Calculated properties

In<sub>3</sub>GaTe<sub>4</sub> [I422] was studied in optB88-vdW (remark: doubtful: the gap is so narrow that the bands may be inverted), where its orientationally averaged effective hole mass (harmonic average) equals 0.371 m0.

In<sub>2</sub>Cu [Fm-3m] was studied in PET-OMat-S (machine-learned potential), where its mean atomic volume equals 21.5 Å³/atom.

MnCoSSe [P-6m2] was studied in PBE (remark: doubtful), where its mean atomic volume equals 15.4 Å³/atom.

wurtzite indium monoarsenide was studied in PET-MAD-S 1.6 (machine-learned potential), where its mean atomic volume equals 28.4 Å³/atom. Measurements on InAs (F-43m) find a volume of 27.79 Å³/atom (diffraction).

Within PBEsol, Cd<sub>3</sub>Mn<sub>2</sub>Te<sub>5</sub> [R-3m] (+2.25% [11-20] uniaxial strain, lateral dimensions fixed) (remark: not the ground state) is found to have an avg. NN distance r<sub>NN</sub> of 2.885 Å, a d<sub>min</sub>(Cd–first shell) of 2.928 Å and a longest Cd–X distance (X = first-shell neighbor) of 3.138 Å.

GdSc3O6 [Cm] was studied in PBE, where its average distance from the Gd site to its 6 nearest neighbors equals 2.306 Å.

Within PBEsol, Zn<sub>4</sub>S<sub>3</sub>Se [P3m1] is found to have a mean atomic volume of 20.0 Å³/atom.

Within MS2, HfZrTiTe<sub>6</sub> [R3] is found to have a density of states within about 0.2 eV of the Fermi energy of 0.355 states/eV per atom.

TiOsTe [F-43m] was studied in PBEsol, where its calculated min. direct gap equals 0.632 eV.

Within SevenNet-l3i5 (machine-learned potential), Ti3NbSi8 [C222] is found to have a lowest optical-branch frequency at the BZ center (negative for an imaginary mode) of 137.9 cm^-1.

Within PBEsol, BaAl<sub>2</sub>ZrO<sub>6</sub> [P4/mmm] is found to have a mean atomic volume of 10.4 Å³/atom.

ZnSc2O4 [Fd-3m] was studied in SevenNet-0 (machine-learned potential), where its ΔH<sub>f</sub> equals -2.94 eV atom⁻¹.